DFT results

When the Cr5Fe3(010) surface in Cmmm (film 3.9 angstroms in thickness) is calculated with EV93 (remark: doubtful: the cells may be in different spin or electronic states, so their differences needn't come from the stated change), the net magnetic moment μ is 0.96 μB per atom.

When BaSr2Pb2Nb4O15 in P3m1 is calculated with mBEEF (remark: doubtful), the electron effective mass m* is 0.91 m0.

We ran HSE06 on a neutral vacancy on the Al sublattice in chalcopyrite silver aluminium sulfide in I-42d (calculated in a cell of 40 atoms) and found that its calculated HOMO-LUMO energy gap ΔEHL is 0.313 eV.

We ran WC on Ba4Ge2O in P21/m and found that its electronic DOS in a window of about ±0.4 eV centered on the Fermi energy is 0.343 states/eV per atom.

When the ordered Mg0.5Cd0.25Hg0.25Se(11-20) surface in P3m1 (film 8.6 angstroms in thickness) is calculated with LDA, the ionization energy is 6.02 eV.

When PbZnSeTe in P3m1 is calculated with SOGGA, the electron effective mass m* is 0.23 m0.

We ran PET-MAD-S 1.6 (machine-learned potential) on LaCu2P2 in P4/nmm and found that its formation energy per atom is -0.82 eV per atom.

We ran EAM (force field) on FeCo3Ni12 in Amm2 and found that its compression modulus is 176 GPa.

When the TiTa2W4(001) surface in C2/m (film 14.2 angstroms in thickness) is calculated with optPBE-vdW, the workfunction is 4.26 eV.

When the ordered HgSe0.2Te0.8(100) surface in I-4 (film 20.3 angstroms in thickness) is calculated with LDA (remark: doubtful: it includes the strain energy of another functional's geometry), the surface formation energy is 0.41 J/m^2.

When a neutral vacancy on the Br sublattice in Ba2F2BrI in P4mm (vs. pure elements, 24 atoms/cell) is calculated with MS1 (remark: doubtful: it includes the strain energy of another functional's geometry), the E_f is 4.13 eV.

We ran r2SCAN+rVV10 on HfNi4P2 in P42/mnm and found that its electronic DOS in a window of about ±0.4 eV centered on the Fermi energy is 0.643 states/eV per atom.

When the (101) surface of Co2Pt3Cu in P4/mmm (10.4 Å film) is calculated with AM05, the net magnetic moment μ is 0.81 μB per atom.

When zircon-type LuVO4 in I41/amd is calculated with HSE06, the calculated largest spacing between adjacent energy levels near the Fermi level is 4.589 eV and the calculated HOMO-LUMO energy gap ΔEHL is 4.589 eV. Experiment gives LuVO4 (I41/amd) a band gap of 3.76 eV (optical absorption).

When Mn at the Ir position (10-fold site) in ZrIrSn in P-62c (1 out of 12) is calculated with PBEsol (remark: doubtful), the substitution energy E_sub is 1.81 eV.

When the TaCuZn2(110) surface in P4mm (film 5.9 angstroms in thickness) is calculated with HSE06, the electronic DOS in a window of about ±0.2 eV centered on the Fermi energy is 0.337 states/eV per atom.

We ran N12 on BiSF in P63mc and found that its calculated minimum direct band gap is 2.159 eV.

When Cd3HgZn2Te6 in P3m1 is calculated with PBEsol, the calculated largest spacing between adjacent energy levels near the Fermi level is 0.246 eV and the calculated HOMO-LUMO energy gap ΔEHL is 0.246 eV.

When Ag2In2GeO6 in C2/m is calculated with HISS, the electron effective mass m* is 0.39 m0.

When the Mn2Fe5Co(11-20) surface in R3m (film 6.0 angstroms in thickness) is calculated with PBEsol (remark: doubtful), the surface formation energy is 3.27 J/m^2.

When Hf substituting for Y in LiYF4 in I41/a (1 in 4) is calculated with r2SCAN+D3(BJ), the total magnetic moment per cell is 1 μ_B and the maximum site-projected spin moment is 0.484 μ_B.

We ran PBEsol on the (10-10) surface of Sc6IrSb2 in P-62m (13.2 Å film) and found that its electronic DOS in a window of about ±0.2 eV centered on the Fermi energy is 1.208 states/eV per atom.

We ran PBEsol on ordered K2Na0.25Li0.75P in Imm2 and found that its average bond length from Li to its 3 closest atoms is 2.812 angstrom.

We ran r2SCAN on Ag at the Zn position in ordered Hg0.8Zn0.2Se in I-4m2 (1 out of 5) and found that its unit cell dimension a is 4.301 angstrom, its c-axis lattice parameter is 30.49 angstrom, its ⟨dNN⟩ (dopant site, 4-fold coordination) is 2.638 angstrom and its per-atom volume change ΔV/V0 is 0.459 %.